First-principles data

We ran DFT-LDA on ordered SnS0.5Te0.25Se0.25 (Pm, monoclinic) (at 1.5 GPa) and found that its volume is 24.8 Å³ per atom.
When ordered GeSe0.5Te0.5 (R-3m, rhombohedral) is calculated with DFT (PBE), the volume is 25.2 Å³ per atom.
We ran DFT (PBE) on Fe6TeSe5 (R3) (at 8 GPa) and found that its volume is 15.9 Å³ per atom.
We ran PET-OMat-S (machine-learned potential) on TiRuNi2Si8 (P2/m, monoclinic) (at 4 GPa) and found that its volume is 14.2 Å³ per atom.
When Ga5AlSb6 (P3m1) is calculated with DFT (PBEsol), the volume is 28.7 Å³ per atom.
We ran DFT (PBEsol) on RuNi3Ge3Si (Pm, monoclinic) and found that its volume is 13.2 Å³ per atom.
When Na2PdI6 (Fm-3m, cubic) is calculated with WC, the volume is 35.4 Å³ per atom.
We ran r2SCAN+D3(BJ) on ordered Zr0.5Ti0.5I4 (C2, monoclinic) and found that its volume is 39.3 Å³ per atom.
When PdNiSn2 (Pmn21, orthorhombic) is calculated with DFT (PBEsol), the volume is 17.7 Å³ per atom.
When Te2TiO6 (P21/c, monoclinic) is calculated with DFT (PBEsol), the volume is 16.1 Å³ per atom.
When Sr2SnTiO6 (Fm-3m, cubic) is calculated with PET-OMAD-S+D3(BJ) (machine-learned potential), the volume is 12.3 Å³ per atom.
We ran rigid-ion Morse (force field) on ordered Ge0.5Si0.5O2 (P21/c, monoclinic) and found that its volume is 8.9 Å³ per atom.
When GeSc2TiO6 (R3, rhombohedral) (-1% equibiaxial strain in (0001)) is calculated with DFT-LDA, the volume is 11.3 Å³ per atom.
We ran r2SCAN+rVV10+SOC on Ti6BC3 (Amm2) and found that its volume is 10.8 Å³ per atom.
We ran DFT-LDA on ordered CdS0.8Se0.2 (Immm, orthorhombic) and found that its volume is 20.0 Å³ per atom.
We ran rigid-ion Morse (force field) on SnSiGe2O8 (P-1) (-0.5% biaxial strain in the (001) plane) and found that its volume is 9.7 Å³ per atom.
We ran PBE+D3 on NaZnP (P4/nmm) (-1.5% uniaxial strain along [001]) and found that its volume is 18.1 Å³ per atom.
In experiments on unstrained SnO (P4/nmm), the volume is 17.46 Å³/atom (diffraction). We ran rVV10 on SnO (Pmn21) (-2% biaxial strain in the (010) plane) and found that its volume is 19.0 Å³ per atom.
In experiments on TmSb (Fm-3m), the volume is 29.65 Å³/atom (diffraction). When thulium antimonide (P63/mmc, hexagonal) is calculated with DFT (PBE), the volume is 31.0 Å³ per atom.
We ran DFT (PBE) on NaPt3Al (P6/mmm, hexagonal) (uniaxially strained by -1% along [0001]) and found that its volume is 17.5 Å³ per atom.
We ran MACE-MPA-0 (machine-learned potential) on Pt2CuAl (P4/mmm) (+1.5% uniaxial strain along [110]) and found that its volume is 14.2 Å³ per atom.
When PdNi (R-3m) is calculated with SevenNet-l3i5 (machine-learned potential), the volume is 13.4 Å³ per atom.
We ran optB88-vdW on lithium aluminum disulfide (R-3m, rhombohedral) and found that its volume is 16.0 Å³ per atom.
Measurements on MoO3 (Pnma) find a volume of 12.69 Å³/atom (diffraction). When MoO3 (Pm-3m) is calculated with PET-OMat-S (machine-learned potential), the volume is 13.9 Å³ per atom.
When ordered Ga0.75Al0.25P0.5As0.5 (Pm, monoclinic) (-0.8% equibiaxial strain in (001)) is calculated with PET-OMAD-S+D3(BJ) (machine-learned potential), the volume is 20.6 Å³ per atom.
When MoSSe (P-6m2, hexagonal) (uniaxially strained by -0.5% along [11-20]) is calculated with PBE+D3(BJ), the volume is 18.4 Å³ per atom.
Measurements on Ge (Fd-3m) find a volume of 22.64 Å³/atom (298 K, diffraction). We ran SCAN on simple cubic germanium and found that its volume is 19.1 Å³ per atom.
We ran DFT-LDA on Cu4VO4 (I-4) and found that its volume is 10.6 Å³ per atom.
We ran PET-OMat-S (machine-learned potential) on Mn2CoNi (Pmmm, orthorhombic) (at 8 GPa) and found that its volume is 10.3 Å³ per atom.
When W2Mo2Se3Te5 (Pm) (+0.5% uniaxial strain along [010]) is calculated with rev-vdW-DF2, the volume is 24.8 Å³ per atom.
When SnSi11 (Cm, monoclinic) (at 6 GPa) is calculated with r2SCAN meta-GGA, the volume is 21.5 Å³ per atom.
We ran SevenNet-l3i5 (machine-learned potential) on GeGaSbS4 (I-4m2, tetragonal) and found that its volume is 22.0 Å³ per atom.